Calculated properties

According to HSE06, rhombohedral In2Pt2LaLi3 (R-3m, #166) has a calculated electronic band gap of 0.0 eV. According to r²SCAN+rVV10, triclinic In15GdGe8Te48 (P1, #1) has a calculated electronic band gap of 0.4 eV. According to r²SCAN+rVV10, monoclinic Al4Ga2Zn3Se12 (C2, #5) has a calculated electronic band gap of 2.3 eV. According to HSE06, orthorhombic Al2BaTe4 (Cccm, #66) has a calculated electronic band gap of 2.3 eV. At the HSE06 level, rhombohedral vanadium(V) fluoride (VF5) (R3c, #161) shows a calculated electronic band gap of 4.8 eV. According to HSE06, cubic stannic oxide (Pa-3, #205) has a calculated electronic band gap of 2.5 eV. As measured, SnO2 (rutile, P42/mnm) has a band gap of 3.8 eV (powder, UV-vis-NIR diffuse reflectance). At the HSEsol level, AgIn27As27I (R3) shows a calculated electronic band gap of 0.4 eV. According to HSE06, monticellite (calcium magnesium orthosilicate) (Pnma, #62) has a calculated electronic band gap of 6.5 eV. At the HSE06 level, orthorhombic thallium(I) tellurite (Tl2TeO3) (Pban, #50) shows a calculated electronic band gap of 2.9 eV. According to r²SCANh, Cs8Sn7PoI8O48 (P3) has a calculated electronic band gap of 3.2 eV. At the HSE06 level, monoclinic palladium disulfide (PdS2) (C2/c, #15) shows a calculated electronic band gap of 1.1 eV. In the lab, PdS2 (Pbca) shows a band gap of 0.7 eV. According to r²SCAN+rVV10, rhombohedral Be2Ca3As2S2 (R-3m, #166) has a calculated electronic band gap of 1.1 eV. According to HSE06+D3, YBi3O6 (R3m) has a calculated electronic band gap of 2.3 eV. According to HSE06 with spin-orbit coupling, monoclinic CuBa10B5N12 (C2/m, #12) has a calculated electronic band gap of 2.1 eV. According to HSE06, Na7GdBe8AlO4(AsO4)7 (C2) has a calculated electronic band gap of 5.1 eV. According to HSE06, cubic Ru7Zr8FeNiTe8 (F-43m, #216) has a calculated electronic band gap of 1.0 eV.